formula & symmetry & case & functional & remark & result & experiment \\
\hline
tetragonal Cu4 Ni1 Zn5 & P4/mmm, tetragonal & -1.6% biaxial strain in the (001) plane & DFT-PBE & doubtful & energy relative to the unstrained cell 0.295 meV/atom & - \\
orthorhombic Ca1 Cr1 F7 Na2 & Ima2, orthorhombic & - & PBE+U & - & largest spin moment on one atom 2.910 μB & - \\
trigonal O9 Pb4 Ta2 & P$\bar{3}$m1, trigonal & - & PBE0@PBE & - & calculated smallest direct gap 4.422 eV & - \\
Ga1 Se1 & - & atomically thin sheet, -1.2% biaxial strain in its plane & AM05 & - & ionization potential 5.82 eV & - \\
CoNiGeSi & P21 & +2% biaxial strain in the (001) plane & revPBE & - & calculated band gap 0.00 eV & - \\
β-CoAl & - & - & DFT (LDA) & - & Poisson's ratio (Hill average) 0.252; longitudinal speed of sound in a polycrystal 7.597 km/s; transverse speed of sound in a polycrystal 4.375 km/s; elastic Debye temperature 652.7 K & Debye temperature = 630 K (calorimetric, adiabatic low-temperature calorimetry) \\
orthorhombic K1 Mn1 Na4 O4 & Pmn2$_{1}$, orthorhombic & - & PBE+U & - & lattice constant a 8.459 Å; lattice constant b 5.999 Å; lattice constant c 5.996 Å & - \\
rutile (TiO$_{2}$) & - & -3% biaxial strain in the (001) plane, other dimensions held & DFT-PBEsol & - & calculated smallest direct gap 1.926 eV & unstrained TiO2 (rutile, P42/mnm): smallest direct gap = 3.2 eV \\
trigonal Nb1 Se6 Te2 W3 & P3m1, trigonal & - & DFT-PBE & - & density of states within about 0.4 eV of the Fermi level 0.213 states/eV per atom & - \\
InCl & Cmcm & -1.2% uniaxial strain along [010] & DFT-PBEsol & - & lowest optical phonon at the zone centre (negative if imaginary) 25.25 cm⁻¹ & - \\
ScGaN2 & P3m1 & - & DFT-PBEsol & - & mean electron mass 0.21 electron masses & - \\
orthorhombic Fe1 Pd6 Pt1 & Cmcm, orthorhombic & on the lattice of FePtNi6 & DFT-PBEsol & - & net moment 0.52 μB per atom & - \\